Calculated properties

crystal & space group & system & method & result & measured \\
\hline
wurtzite CdS & No. 186 & under uniaxial strain of -0.75% in the [1-100] direction & HSE06 & lattice parameter along the a axis 4.150 Å; unit cell dimension c 6.786 Å; mass density 4.715 g/cc; average nearest-neighbor distance 2.544 Å; minimum first-shell distance around S 2.544 Å; distance from S to its farthest first-shell neighbor 2.553 Å & unstrained CdS (P63mc): a = 4.135, c = 6.712 Å (298 K, powder X-ray diffraction); unstrained CdS (greenockite, P63mc): density = 4.8 g/cm³ (specific gravity of mineral) \\
ordered Sc0.5Al0.5N & No. 160 & under uniaxial strain of +1% in the [0001] direction & PBEsol & lattice parameter along the a axis 3.242 Å; unit cell dimension c 16.36 Å; mass density 3.342 g/cc; average nearest-neighbor distance 1.953 Å; minimum first-shell distance around N 1.904 Å; distance from N to its farthest first-shell neighbor 2.140 Å & - \\